Mn4Rh6O19 (P-1, No. 2) by DFT (r2SCAN) -> cell volume per atom 10.0 Å^3/atom
MgSc2O4 (Cmcm, No. 63) by DFT (r2SCAN) -> cell volume per atom 10.9 Å^3/atom
K16CoMo7O30(O2) (Pm, No. 6) by r2SCAN+U -> cell volume per atom 18.1 Å^3/atom
ScOI (P63/m, No. 176) by hybrid DFT (HSE06) -> cell volume per atom 28.7 Å^3/atom
Cr3B2 (P4/mbm, No. 127) by DFT (r2SCAN) -> cell volume per atom 8.9 Å^3/atom
half-Heusler ZrPtSn by DFT (r2SCAN) -> cell volume per atom 21.6 Å^3/atom
ordered Hg0.125Cd0.875Te (F-43m, No. 216) by r2SCAN+rVV10 -> cell volume per atom 34.7 Å^3/atom
Tl2O3 (Ia-3) by DFT (r2SCAN) -> cell volume per atom 14.9 Å^3/atom; vs experiment: volume 14.65 Å³/atom (diffraction)
CdAl12Sn5O24 (P1) by r2SCANh -> cell volume per atom 14.6 Å^3/atom
ordered GeSe1.5S0.5 (I212121, No. 24) by r2SCAN+rVV10 -> cell volume per atom 25.4 Å^3/atom
NaSc2Al7C7 (P-6m2, No. 187) by DFT (r2SCAN) -> cell volume per atom 12.1 Å^3/atom
gamma-Nb5Si3 by DFT (r2SCAN) -> cell volume per atom 16.2 Å^3/atom; vs experiment: Nb5Si3 (I4/mcm): volume 15.91 Å³/atom (diffraction)